We ran r²SCAN+rVV10 shifted to the HSE06 gap on AgInCl4 (#112) and found that its long-wavelength index of refraction is 1.77, its electronic contribution to the dielectric constant is 3.13, its 589 nm refractive index is 1.81, its zero-frequency electronic birefringence Δn(0) is 0.019, its birefringence (λ = 589 nm) is 0.022 and its constringence is 30.

When GeS (Imm2) is calculated with r²SCAN+rVV10 shifted to the HSE06 gap, the long-wavelength index of refraction is 2.87, the electronic contribution to the dielectric constant is 8.22, the 589 nm refractive index is 3.26, the zero-frequency electronic birefringence Δn(0) is 0.159, the birefringence (λ = 589 nm) is 0.222 and the photon energy at which the direct absorption coefficient reaches 1 μm⁻¹ is 2.03 eV. As measured, GeS (Pnma) has a refractive index of 3.267 (at 589 nm) and an electronic permittivity of 14.8 (along c).

When Na2HfGeTe4 (#10) is calculated with r²SCAN+rVV10 shifted to the HSE06 gap, the long-wavelength index of refraction is 3.42, the electronic contribution to the dielectric constant is 11.7, the 589 nm refractive index is 4.37, the zero-frequency electronic birefringence Δn(0) is 0.822, the birefringence (λ = 589 nm) is 0.303 and the photon energy at which the direct absorption coefficient reaches 1 μm⁻¹ is 1.30 eV.

We ran r²SCAN shifted to the HSE06 gap on CsRh(SeO4)2 (#147) and found that its long-wavelength index of refraction is 1.84, its electronic contribution to the dielectric constant is 3.39, its 589 nm refractive index is 1.88, its zero-frequency electronic birefringence Δn(0) is 0.033, its birefringence (λ = 589 nm) is 0.042 and its constringence is 27.